Calculated properties

Calculations on NiHfSi (space group Pnma) with DFT (r2SCAN) yield a thermal expansion at 300 K (a) of 7.1 ppm/K, a thermal expansion at 300 K (b) of 11.7 ppm/K and a thermal expansion at 300 K (c) of 5.9 ppm/K.

Calculations on InGa3N4 (space group Cm) with DFT (r2SCAN) yield a thermal expansion at 300 K (a) of 3.7 ppm/K, a thermal expansion at 300 K (b) of 3.5 ppm/K and a thermal expansion at 300 K (c) of 4.9 ppm/K.

With r2SCAN+U, we obtain for ZnV2O4 (space group I41/a) a thermal expansion at 300 K (a) of 3.8 ppm/K, a thermal expansion at 300 K (b) of 3.8 ppm/K and a thermal expansion at 300 K (c) of 8.9 ppm/K.

Calculations on MnP-type palladium monosilicide (space group Pnma) with DFT (r2SCAN) yield a thermal expansion at 300 K (a) of 14.0 ppm/K, a thermal expansion at 300 K (b) of -4.6 ppm/K and a thermal expansion at 300 K (c) of 21.0 ppm/K. In the lab, it shows a linear thermal expansion coefficient of 16 10⁻⁶/K.

Calculations on lanthanum yttrium oxide (space group P21/m) with DFT (r2SCAN) yield a thermal expansion at 300 K (a) of 9.8 ppm/K, a thermal expansion at 300 K (b) of 7.6 ppm/K and a thermal expansion at 300 K (c) of 10.4 ppm/K. Experiment gives LaYO3 (Pnma) a linear thermal expansion coefficient of 11.4 10⁻⁶/K (doped with 10 mol% Sr, moist air, dilatometry) and a linear thermal expansion coefficient of 11.1 10⁻⁶/K (doped with 10 mol% Sr, dry air, dilatometry).

Calculations on beta-zinc diphosphide (space group P21/c) with DFT (r2SCAN) yield a thermal expansion at 300 K (a) of 7.4 ppm/K, a thermal expansion at 300 K (b) of 6.1 ppm/K and a thermal expansion at 300 K (c) of 7.5 ppm/K.

Calculations on Ti3Al (space group P63/mmc) with DFT (r2SCAN) yield a thermal expansion at 300 K (a) of 9.0 ppm/K, a thermal expansion at 300 K (b) of 9.0 ppm/K and a thermal expansion at 300 K (c) of 6.9 ppm/K. In experiments on it, the linear thermal expansion coefficient is 12 10⁻⁶/K (296 to 1273 K).

With r2SCAN+rVV10, we obtain for wurtzite indium arsenide (space group P63mc) a thermal expansion at 300 K (a) of 4.8 ppm/K, a thermal expansion at 300 K (b) of 4.8 ppm/K and a thermal expansion at 300 K (c) of 5.2 ppm/K. As measured, InAs (F-43m) has a linear thermal expansion coefficient of 5.3 10⁻⁶/K (298 K) and a linear thermal expansion coefficient of 4.7 10⁻⁶/K (300 K).